Calculated properties

PBEsol gives the intermetallic FeNi6 (10-11) surface in R-3 (thickness t = 8.2 Å) an E_surf of 2.81 J/m2.
N12 predicts that MgAgInSe2S in Cm has a transverse elastic wave velocity in the polycrystal of 1.841 km s⁻¹ and a Θ_D (elastic) of 209.0 K.
PBEsol gives Pu4SeS3 in Pm-3m a magnetization M of 2.78 μB/atom.
PBEsol predicts that a neutral Al vacancy defect (VAl) (10-fold site) in intermetallic LaFe4Al8 in I4/mmm (supercell of 26 atoms) (remark: doubtful) has a total spin moment per cell of 11.66 Bohr magnetons.
r2SCAN gives a substitutional N impurity at the P site (NP) (next to 3 Al and 1 In) in InAl3PAs3 in P3m1 (1 out of 6) a unit cell dimension a of 4.008 Å, a lattice parameter c of 26.47 Å, a mean dopant-site bond length (CN = 4) of 2.107 Å and a relative change in volume per atom of -2.309 %.
HSE06 predicts that Y2Sc2CSb2 in I4/mmm has a calculated energy band gap of 0.00 eV.
r2SCAN predicts that Cu substituting for Zn in SrZn2P2 in P-3m1 (1 in 12) has a calculated widest DOS gap near the Fermi level E_F of 0.982 eV and a calculated highest occupied to lowest unoccupied eigenvalue gap of 0.000 eV. In experiments on undoped SrZn2P2 (P-3m1), the band gap is 1.7 eV (powder, diffuse reflectance).
optPBE-vdW predicts that the (100) surface of In3Ga2Sb5 in I-4m2 (6.7 Å film) (remark: doubtful: it includes the strain energy of another functional's geometry) has an E_surf of 0.49 J/m2.
HSE06@PBE predicts that a sheet of diarsenic triselenide (As2Se3) in C2/m (1L) has a conduction band minimum below the vacuum level of 4.14 eV.
r2SCAN+rVV10 predicts that a neutral Cu vacancy defect (VCu) in lutetium copper oxide (LuCu2O4) in I41/a (pure-element reservoirs, 28-atom supercell) (remark: doubtful: it includes the strain energy of another functional's geometry) has a defect formation enthalpy ΔH_f of 2.95 eV.
r2SCAN predicts that a substitutional La impurity at the Ca site (LaCa) in calcium silver tantalum sulfide (CaAgTaS4) in Cmcm (1 out of 4) has a substitution energy of 0.33 eV.
r2SCAN gives intermetallic FeCoPt6 in Fm-3m a unit cell dimension a of 7.758 Å, a D_calc of 18.28 g cm⁻³, an average nearest-neighbor distance of 2.743 Å and an average distance between Pt and its 12 nearest neighbours of 2.743 Å.
r2SCAN predicts that a neutral Bi vacancy defect (VBi) in a sheet of bismuth rhodium bromide (BiRhBr6) (supercell of 32 atoms) has a VBM depth below vacuum of 6.77 eV.
PET-OMat-S (machine-learned potential) gives intermetallic CsRbCa2Bi2 in P4mm a bulk modulus K of 15 GPa.
r2SCAN+D3(BJ)-ATM predicts that YAgTe2O8 in I-4 has a calculated widest DOS gap near the Fermi level E_F of 0.880 eV and a calculated highest occupied to lowest unoccupied eigenvalue gap of 0.880 eV.
PBEsol gives a neutral Cu vacancy in Pd7Cu in Fm-3m (32-atom cell, Pd-rich) (remark: doubtful) a defect formation enthalpy ΔH_f of 1.26 eV.
optPBE-vdW gives Si substituting for Ge in Ag2GeSSe2 in Cmc21 (1 in 6) (remark: doubtful: it includes the strain energy of another functional's geometry) a substitution energy of -0.56 eV.
r2SCAN+rVV10 gives Cl substituting for O (4-fold site) in BaTiAs2O8 in P-3 (1 in 24) a substitution energy of 2.16 eV.
HSE06+D3 predicts that a sheet of hafnium zirconium sulfide (HfZr2S6) in P-31m (3 layers thick) has a calculated minimum direct band gap of 2.436 eV.
PBEsol predicts that the intermetallic UAu2 (10-10) surface in P6/mmm (thickness t = 12.4 Å) (remark: not the ground state) has a magnetization M of 1.01 μB/atom.
PBEsol predicts that a neutral La vacancy defect (VLa) in intermetallic Mg3La3AuIn2 in P31m (pure-element reservoirs, 27-atom supercell) has a defect formation enthalpy ΔH_f of 2.98 eV.
HSE06 predicts that a substitutional W impurity at the Si site (WSi) in dimagnesium silicate (Mg2SiO4) in Cmc21 (1 out of 10) (remark: doubtful: the run may have ended in a false, metastable or unconverged electronic or spin state) has a calculated widest DOS gap near the Fermi level E_F of 2.141 eV, a calculated highest occupied to lowest unoccupied eigenvalue gap of 2.050 eV and a total spin moment per cell of 2 Bohr magnetons. As measured, undoped Mg2SiO4 (forsterite, Pnma) has a band gap of 8.8 eV.
PBEsol predicts that a (0 1 0)-oriented surface of hafnium palladium antimonide (HfPdSb) in Pnma (thickness t = 6.5 Å) has an E_surf of 1.28 J/m2.
vdW-DF-cx predicts that the Cu3Au-type CrPt3 (3 1 1) surface (thickness t = 7.0 Å) (remark: doubtful: it includes the strain energy of another functional's geometry) has an E_surf of 2.76 J/m2.
HISS predicts that a (100) film of magnesium tantalum nitride (Mg2TaN3) (approximately 10 Å in thickness, {11-20}-oriented with respect to the parent hexagonal axes) has a conduction band minimum below the vacuum level of 1.51 eV.
sX-LDA predicts that a substitutional Cu impurity at the Ag site (CuAg) in silver arsenide (AgAs2) in P21/c (1 out of 8) has a calculated widest DOS gap near the Fermi level E_F of 0.745 eV and a calculated highest occupied to lowest unoccupied eigenvalue gap of 0.745 eV.
optB86b-vdW gives barium palladium antimonide (BaPd2Sb2) in P4/nmm an electronic density of states near the Fermi level (within about 0.2 eV) of 0.544 states/eV per atom.
OFR2 gives the intermetallic NiSn2 (0 1 0) surface in Pnma (thickness t = 8.0 Å) an electron work function of 4.36 eV.
SCAN predicts that a substitutional Au impurity at the Pt site (AuPt) in intermetallic MgLaPt in P4/nmm (1 out of 8) (remark: doubtful: it includes the strain energy of another functional's geometry) has a substitution energy of 0.71 eV.
MS0 gives the (100) surface of MgSn2 in C2/m (9.5 Å film) (remark: doubtful: it includes the strain energy of another functional's geometry) an E_surf of 0.51 J/m2.
HSE06 gives a substitutional Ag impurity at the Cd site (AgCd) in Pb3CdS2Te2 in Pm (1 out of 4) (remark: doubtful: it includes the strain energy of another functional's geometry) a substitution energy of 1.20 eV.
LDA predicts that a (1 0 0)-oriented surface of magnesium mercury selenide (MgHgSe2) in Pna21 (thickness t = 14.8 Å) has a conduction band minimum below the vacuum level of 4.88 eV.